First-principles data

rock-salt ZrN / PW91 / DOS near EF (about ±0.2 eV): 0.335 states/eV per atom / ⟨vF⟩: 10.24 10⁵ m/s
monoclinic W2GeSi3 (space group Cm) / AM05 / DOS near EF (about ±0.2 eV): 0.118 states/eV per atom
trigonal Co5Ni2Cu (space group P3m1) / GGA-PBE / DOS near EF (about ±0.2 eV): 0.952 states/eV per atom / spin polarisation near the Fermi level: -66.83 % / max. atomic spin moment ms: 1.698 Bohr magnetons
monoclinic CuCrWS4 (space group P2/m) / r²SCAN / DOS near EF (about ±0.2 eV): 0.281 states/eV per atom / spin polarisation near the Fermi level: -71.73 % / max. atomic spin moment ms: 2.657 Bohr magnetons
hexagonal Co6AgNi (space group P-6m2) / r²SCAN / DOS near EF (about ±0.2 eV): 0.567 states/eV per atom / spin polarisation near the Fermi level: -55.06 % / max. atomic spin moment ms: 1.927 Bohr magnetons
orthorhombic CGeSi4 (space group Imm2), under uniaxial strain of +3% in the [100] direction / GGA-PBE / DOS near EF (about ±0.2 eV): 0.101 states/eV per atom
B2 PtAl / GGA-PBEsol / DOS near EF (about ±0.2 eV): 0.335 states/eV per atom / ⟨vF⟩: 9.369 10⁵ m/s
orthorhombic Ru3NiCuAl3 (space group Amm2) / r²SCAN / DOS near EF (about ±0.2 eV): 0.889 states/eV per atom
Si2Ge (space group P63/mmc) / GGA-PBE / DOS near EF (about ±0.2 eV): 0.462 states/eV per atom
tetragonal NaCeO2 (space group I41/amd) / WC / DOS near EF (about ±0.2 eV): 1.035 states/eV per atom / spin polarisation near the Fermi level: 98.01 % / max. atomic spin moment ms: 0.915 Bohr magnetons [experimental value: ordered moment 0.57 μB (for Ce, 1.5 K, neutron powder diffraction)]
LiCuBi2S6 (space group R3), +2.4% biaxial strain in the (0001) plane / r²SCAN / DOS near EF (about ±0.2 eV): 0.618 states/eV per atom
monoclinic Hf2Zr3N5 (space group C2/m), (010) biaxial strain, ε∥ = +2.4%, ε⊥ = 0 / optB88-vdW / DOS near EF (about ±0.2 eV): 0.333 states/eV per atom
B2 TiRu (space group Pm-3m), under 3 GPa pressure / GGA-PBEsol / DOS near EF (about ±0.2 eV): 0.253 states/eV per atom / ⟨vF⟩: 7.461 10⁵ m/s / melting point: 2608 K [experimental value: TiRu (B2, Pm-3m) at ambient pressure: melting point 2130 °C (congruent, approximate)]
fcc W / GGA-PBEsol / DOS near EF (about ±0.2 eV): 1.262 states/eV per atom / ⟨vF⟩: 4.912 10⁵ m/s
RbBiO3 (space group Pm-3m) / BLYP (remark: doubtful) / DOS near EF (about ±0.2 eV): 0.726 states/eV per atom
Co2PCl (space group P-4m2) / PW91 / DOS near EF (about ±0.2 eV): 1.186 states/eV per atom / ⟨vF⟩: 1.606 10⁵ m/s / spin polarisation near the Fermi level: -54.99 % / max. atomic spin moment ms: 0.688 Bohr magnetons
tetragonal Na2Ti2Sb2O (space group I4/mmm), (001) biaxial strain, ε = -2.4% / GGA-PBE / DOS near EF (about ±0.2 eV): 0.517 states/eV per atom / spin polarisation near the Fermi level: -11.08 % / max. atomic spin moment ms: 0.079 Bohr magnetons / E(ε) − E(0): 11.39 meV/atom / ⟨σ∥⟩ (tension positive): -3.654 GPa
AuGaH4 (space group Cmmm) / MS2 / DOS near EF (about ±0.2 eV): 0.026 states/eV per atom
trigonal WMoN2 (space group P-3m1) / GGA-PBE / DOS near EF (about ±0.2 eV): 0.441 states/eV per atom / ⟨vF⟩: 7.306 10⁵ m/s
orthorhombic Zr2NiAuIn (space group Cmmm), sheared by +2.4% between the [001] and [010] axes / revPBE / DOS near EF (about ±0.2 eV): 0.627 states/eV per atom / E(ε) − E(0): 2.240 meV/atom / shear stress σs: 1.567 GPa
hexagonal AlCu (space group P-6m2) / GGA-PBE / DOS near EF (about ±0.2 eV): 0.243 states/eV per atom / ⟨vF⟩: 8.710 10⁵ m/s
orthorhombic B3Al2Sb5 (space group Imm2) / GGA-PBEsol / DOS near EF (about ±0.2 eV): 0.046 states/eV per atom
cubic Mn3NiN (space group Pm-3m) / GGA-PBE / DOS near EF (about ±0.2 eV): 0.785 states/eV per atom / spin polarisation near the Fermi level: 0.43 % / max. atomic spin moment ms: 2.747 Bohr magnetons
monoclinic CuPt2FeO4 (space group C2/m), (010) biaxial strain, ε = +3% / GGA-PBE / DOS near EF (about ±0.2 eV): 0.596 states/eV per atom / spin polarisation near the Fermi level: -17.13 % / max. atomic spin moment ms: 1.513 Bohr magnetons / ⟨σ∥⟩ (tension positive): 10.95 GPa
orthorhombic PbZnSeTe (space group Fmmm), under 6 GPa pressure / r²SCAN / DOS near EF (about ±0.2 eV): 0.395 states/eV per atom
rhombohedral ZrTiN2 (space group R-3m) / GGA-PBEsol / DOS near EF (about ±0.2 eV): 0.386 states/eV per atom / ⟨vF⟩: 6.961 10⁵ m/s
Au2Si (space group P63/mmc) / DFT-LDA / DOS near EF (about ±0.2 eV): 0.265 states/eV per atom
LiMoSO (space group R3m), at 15 GPa / GGA-PBEsol / DOS near EF (about ±0.2 eV): 0.371 states/eV per atom / ⟨vF⟩: 4.674 10⁵ m/s
monoclinic LaYRu4As4 (space group C2/m) / GGA-PBE / DOS near EF (about ±0.2 eV): 0.439 states/eV per atom
B2 YCu, under 2 GPa pressure / DFT-LDA / DOS near EF (about ±0.2 eV): 0.574 states/eV per atom / ⟨vF⟩: 5.938 10⁵ m/s
hexagonal WP (space group P63/mmc) / GGA-PBEsol / DOS near EF (about ±0.2 eV): 0.372 states/eV per atom / ⟨vF⟩: 6.886 10⁵ m/s / energy relative to the WC-type phase: 67.89 meV/atom
RuSi2 (space group Fm-3m), on the lattice of NiSi2 / MS2 / DOS near EF (about ±0.2 eV): 0.607 states/eV per atom / ⟨vF⟩: 6.538 10⁵ m/s